compound & symmetry & system & theory & remark & result & measured \\
\hline
PtTe$_2$ (platinum ditelluride) & P$\bar{3}$m1 & (10$\bar{1}$0) surface plane, film thickness 3.5 Å & PBEsol & - & IP 4.68 eV & - \\
NdLaBr4 & C2/m & - & LDA & - & calculated band gap 0.00 eV & - \\
hexagonal-diamond germanium & - & (11$\bar{2}$0) surface plane, slab thickness 10.0 Å, H-passivated & PBEsol & - & IP 4.46 eV & - \\
In$_2$SeS & R3m & sheet, 2-layer slab & RPBE+D3 & - & calculated band gap 1.26 eV & - \\
ferroelectric lithium tantalate & - & - & PBEsol & - & a 5.140 Å; lattice parameter c 13.77 Å; ρ$_{calc}$ 7.460 g/cc; average nearest-neighbour interatomic distance 1.940 Å; shortest interatomic distance d$_{min}$ 1.915 Å & a = 5.155, c = 13.784 Å (undoped, melt Li/Ta 0.951, powder X-ray diffraction), density = 7.45 g/cm³ (trigonal, single crystal, 298 K) \\
Rb$_2$Cd$_8$As$_3$P$_3$ & P2/m & - & SevenNet-l3i5 (machine-learned potential) & - & compression modulus 30 GPa & - \\
Cu2Sb-type manganese aluminum germanide & P4/nmm & (001) surface plane, film thickness 17.5 Å & r2SCAN & doubtful: it includes the strain energy of another functional's geometry & surface energy σ 1.27 J m⁻² & - \\
Hf$_5$CP$_4$ & I4/m & - & r2SCAN & - & ΔH$_f$ -1.28 eV/atom & - \\
SnSi$_3$Ge$_4$ & Cm & - & PBE & - & a 7.047 Å; unit-cell parameter b 4.069 Å; lattice parameter c 26.73 Å & - \\
MnZnS$_2$ & - & (110) film, ≈7-Å-thick layer, film plane {100} in the underlying cubic frame, outermost Mn exchanged for Sn & PBE & doubtful & spin polarization near the Fermi level 47.31 % & - \\
α-quartz GeO2 & P3221 & neutral H interstitial, 27-atom cell & PBEsol & - & largest host-atom relaxation distance 0.368 Å & - \\
YNbN2S & P-6m2 & (11-20) surface, 5.5 Å film & HSE06@PBE & - & E$_{vac}$ − E$_{CBM}$ 3.87 eV & - \\
tetragonal silver gallium sulfide & - & (110) surface plane, film thickness 8.2 Å & PBE & - & surface energy σ 0.34 J m⁻² & - \\
Cd$_3$InGaGeO$_8$ & Cm & - & HSE06@PBE & - & calculated band gap 1.94 eV & - \\
BaS$_2$ (barium disulfide) & Cmmm & (100) surface plane, film thickness 8.6 Å & PBEsol+D3 & - & E$_{vac}$ − E$_{CBM}$ 2.42 eV & - \\
Cd$_4$MgZn$_3$Se$_3$Te$_5$ & Pm & - & PW91 & - & orientationally averaged effective hole mass (harmonic average) 0.201 m_e & - \\
Sr2ZrSnO6 & P4/mbm & - & HSE06@PBE & - & calculated band gap 4.30 eV & - \\
AuCu$_2$Sn & Cmcm & - & PBEsol & - & density of states within about 0.2 eV of the Fermi energy 0.275 states/eV per atom & - \\
ZrSnSSe$_3$ & Cm & - & PET-MAD-S 1.6+D3(BJ) (machine-learned potential) & - & compression modulus 33 GPa & - \\
atokite (Pd$_3$Sn) & - & (111) surface plane, film thickness 9.3 Å & HSE06 & - & calculated band gap 0.00 eV & - \\
HfSeS & C2/m & - & r2SCAN+rVV10 & - & calculated band gap 0.86 eV & - \\
GeSi$_3$O$_8$ & Immm & (010) surface plane, film thickness 9.1 Å & HSE06@PBE & - & E$_{vac}$ − E$_{CBM}$ 4.36 eV & - \\
Al & Fm-3m & (111) surface, 13.8 Å film & RPBE+D3 & - & work function 3.97 eV & work function = 4.25 eV (fcc, (111) face) \\
SnGeO$_4$ & P$\bar{4}$2$_1$m & (100) surface plane, film thickness 6.9 Å & LDA & - & IP 8.08 eV & - \\
La$_2$O$_3$ (lanthanum oxide) & C2/m & nitrogen-for-oxygen substitution (4-fold site), -2.4% biaxial strain in the (10$\bar{1}$0) plane, 1/24 doping & LDA & - & calculated maximum gap around the Fermi energy 2.900 eV; calculated gap between the highest occupied and lowest unoccupied levels 0.152 eV & undoped La2O3 (P-3m1): band gap = 5.7 eV \\
AlB2N2P & Imm2 & - & PET-MAD-S 1.6 (machine-learned potential) & - & VRH shear modulus G 57.09 GPa; aggregate Young's modulus Y (VRH) 148.3 GPa & - \\
InGaSeTe & R3m & sheet, 1-layer & PBE+D3(BJ) & - & energy of cleavage 0.32 J m⁻² & - \\
SrCeO3 & P3m1 & (11-20) surface, 5.8 Å film & PBE & - & E$_{vac}$ − E$_{CBM}$ 2.34 eV & - \\
Si$_3$Ge$_5$ & P3m1 & antimony-for-silicon substitution (site 1 of 3), 1-in-12 replacement & GFN1-xTB (tight binding) & - & calculated gap between the highest occupied and lowest unoccupied levels 0.000 eV & - \\
Hf$_4$S$_4$TeSe$_3$ & - & sheet & HSEsol & doubtful & E$_{vac}$ − E$_{CBM}$ 4.83 eV & - \\
Sr2TiSnO6 & I4/m & neutral Ti-on-Sr antisite, 30-atom cell & HSE03 & - & calculated maximum gap around the Fermi energy 1.964 eV; calculated gap between the highest occupied and lowest unoccupied levels 1.964 eV & - \\
OsPtO$_4$ & Cmmm & (010) surface plane, film thickness 6.4 Å & RPBE & - & density of states within about 0.2 eV of the Fermi energy 0.534 states/eV per atom & - \\